1. monoclinic ordered MgSe₀.₇₅Te₀.₂₅ [Cm]: DFT-LDA calculated E_g (direct) 1.938 eV
2. (11-20)-oriented rhombohedral Cd₄MgSe₃Te₂ surface [R3m], 4.4 Å thick film: WC calculated E_g (direct) 2.371 eV
3. (11-20)-oriented trigonal ZnCd₃Se₂Te₂ surface [P3m1], 6.7 Å thick film: GGA-PBE calculated E_g (direct) 1.728 eV
4. orthorhombic Al₄GaP₃As₂ [Imm2]: HSE06@PBE calculated E_g (direct) 2.142 eV
5. (010)-oriented monoclinic ordered Cd₀.₅Zn₀.₅Te surface [Cm], 4.4 Å thick film: GGA-PBE calculated E_g (direct) 2.210 eV
6. delta-CdI₂O₆: PBE+D3(BJ) calculated E_g (direct) 3.162 eV
7. (110)-oriented zinc-blende GaP surface [F-43m], 5.8 Å thick film: PBE0@PBE calculated E_g (direct) 2.290 eV; vs measured: bulk GaP (F-43m): smallest direct gap = 2.88 eV (0 K, optical absorption)
8. trigonal ordered ZnS₀.₅Te₀.₅ [P3m1]: GGA-PBE calculated E_g (direct) 0.336 eV
9. (11-20)-oriented trigonal GaInAsP surface [P3m1], 8.3 Å thick film: PBE0@PBE calculated E_g (direct) 2.617 eV
10. 1T-SnSe₂ [P-3m1], atomically thin sheet, 2L: vdW-DF-cx calculated E_g (direct) 0.893 eV; vs measured: bulk SnSe2 (CdI2 type, P-3m1): smallest direct gap = 1.62 eV (single crystal, 300 K, forbidden direct transitions, optical absorption edge)
11. (11-20)-oriented rhombohedral ZnK₄P₂ surface [R-3m], 8.5 Å thick film: HSE06 hybrid DFT calculated E_g (direct) 0.794 eV
12. rhombohedral MoSe₂, atomically thin sheet, 1L nanosheet: HSE06@PBE (remark: doubtful: the step to a band edge, which was taken from another method's bands, may not hold here) calculated E_g (direct) 1.985 eV; vs measured: bulk MoSe2 (P63/mmc): smallest direct gap = 1.55 eV (single crystal, 300 K, A exciton transition energy, exciton binding not added, piezoreflectance)
13. (010)-oriented m-HfO₂ surface, 7.8 Å thick film: GGA-PBE calculated E_g (direct) 2.228 eV; vs measured: bulk HfO2 (monoclinic, P21/c): smallest direct gap = 5.61 eV (powder, 300 K, diffuse reflectance)
14. (11-20)-oriented trigonal LiAg₂Cl₂Br surface [P3m1], 5.8 Å thick film: HSE06 hybrid DFT calculated E_g (direct) 3.279 eV
15. R8 Si [R-3], (10-11) surface, 15.1 Å film, hydrogen-capped: GGA-PBE calculated E_g (direct) 0.619 eV; vs measured: bulk Si (phase not stated): smallest direct gap = 3.4 eV (4.2 K, at the Γ point)
16. rhombohedral ordered GaSe₀.₅S₀.₅ [R3m], atomically thin sheet, 1L nanosheet: PBE0@PBE calculated E_g (direct) 3.923 eV
17. In2PAs [P213], (001) surface, 3.7 Å film: HSE06 hybrid DFT calculated E_g (direct) 2.669 eV
18. β-H₂CdO₂, atomically thin sheet, 3L: DFT-LDA calculated E_g (direct) 1.856 eV
19. (10-10)-oriented wurtzite MgTe surface [P6₃mc], 15.8 Å thick film: HSE06@PBE calculated E_g (direct) 3.271 eV; vs measured: bulk MgTe (β, wurtzite, P63mc): band gap = 3.49 eV (direct)
20. orthorhombic ordered Sn₀.₅Ge₀.₅Se [Pmc2₁], atomically thin sheet, 1L nanosheet: PBE0@PBE calculated E_g (direct) 2.179 eV
21. (100)-oriented orthorhombic GeZrO₄ surface [Cmmm], 6.5 Å thick film: GGA-PBE calculated E_g (direct) 1.647 eV
22. tetragonal ZnBeO₂ [I-42d]: SCAN calculated E_g (direct) 3.324 eV
23. (010)-oriented orthorhombic AlGa₂As₃ surface [Imm2], 18.3 Å thick film: PBE0@PBE calculated E_g (direct) 2.366 eV
24. (010)-oriented monoclinic Ge₂Sc₂Se₂Te₃ surface [Cm], 8.5 Å thick film: HSE06 hybrid DFT calculated E_g (direct) 1.684 eV